DFT-HSE06 run on GeNbTa (Fmmm), +2% axial strain in the [001] direction finished: theoretical E_gap = 0.00 eV
HSE03+SOC run on Hf2N3Ta (Immm) finished: theoretical E_gap = 0.00 eV
HLE17 run on CsPSn (R3m) finished: theoretical E_gap = 1.00 eV
DD-r2SCANH run on lithium niobate-type magnesium titanate finished: theoretical E_gap = 5.59 eV; vs expt.: MgTiO3 (R-3): band gap 3.7 eV (298 K)
DFT-PBEsol run on F6HgNa3 (R3) (remark: doubtful: a missing or small moment may come from starting with too little spin, or none) finished: theoretical E_gap = 0.00 eV
evGW0@r2SCAN run on InAlN2 (R3m), +1.5% biaxial strain in the (10-10) plane finished: theoretical E_gap = 1.81 eV; vs expt.: Al0.5In0.5N (alloy, wurtzite, P63mc): optical gap 2.56 eV (film, sputtered on sapphire, degenerate n-type 10^20-10^21 cm-3, Burstein-Moss shifted)
revM11 run on Mg5O6Zn (P-3m1), (0001) biaxial strain, ε_∥ = +2.25%, ε_⊥ = 0 finished: theoretical E_gap = 11.12 eV
r2SCAN0 run on S2SeTeZn4 (R3m) finished: theoretical E_gap = 2.25 eV
mBJ+SOC run on AlAs2B (P-4m2), +1% (001) biaxial strain finished: theoretical E_gap = 1.21 eV
HLE16 run on 4H-SnS2 (P63mc) finished: theoretical E_gap = 1.84 eV; vs expt.: band gap 2.22 eV (4-layer polytype, optical absorption)
DFT-HSE06 run on AuGaNi2 (P4/mmm), -2.4% (001) biaxial strain finished: theoretical E_gap = 0.00 eV
DFT-PBEsol run on 2H-SiC (P63mc), +3.6% shear strain between [11-20] and [1-100] finished: theoretical E_gap = 1.96 eV; vs expt.: unstrained SiC (P63mc): band gap 3.33 eV (optical)
GLLB-SC run on CaAl2Si2-type BaMg2As2 (P-3m1) finished: theoretical E_gap = 2.27 eV
AM05 run on InMnGaF6 (P312), -3% biaxial strain in the (0001) plane finished: theoretical E_gap = 2.08 eV
DFT-PBEsol run on B4Ga3Sb7 (R3m) finished: theoretical E_gap = 0.00 eV
DFT-HSE06 run on Al2GaN3 (P-3m1), at 8 GPa finished: theoretical E_gap = 4.56 eV; vs expt.: Al2GaN3 (alloy, P63mc): band gap 4.87 eV (film, optical transmittance and reflectance)
N12-SX run on Sb4Se3 (Pnma), at 1.5 GPa finished: theoretical E_gap = 1.40 eV
DFT (LDA) run on 1T-palladium diselenide, at 2 GPa finished: theoretical E_gap = 0.00 eV; vs expt.: PdSe2 (layered pentagonal, Pbca) at ambient pressure: band gap 0.5 eV (optical transmission and reflection)
MS1 run on SrNbSbO6 (Cm) finished: theoretical E_gap = 3.45 eV
evGW0@PBEsol run on Cd2Cl2F4InTl (I4mm), at 4 GPa finished: theoretical E_gap = 3.51 eV
DFT-HSE06 run on H6PdPt (R-3), (10-10) biaxial strain, ε_∥ = +1.6%, ε_⊥ = 0 finished: theoretical E_gap = 0.00 eV
r2SCAN+SOC run on CaCdCu4O6 (Pmm2), +3% biaxial strain in the (100) plane, other dimensions held finished: theoretical E_gap = 0.00 eV
HSEsol run on Al4RuY5 (P4/mmm) finished: theoretical E_gap = 0.00 eV
DFT-HSE06 run on Cu2MgS4Si (Pmn2_1), -3.6% (010) biaxial strain finished: theoretical E_gap = 3.15 eV; vs expt.: unstrained Cu2MgS4Si (Pmn21): band gap 3.2 eV (powder, UV/Vis/NIR diffuse reflectance)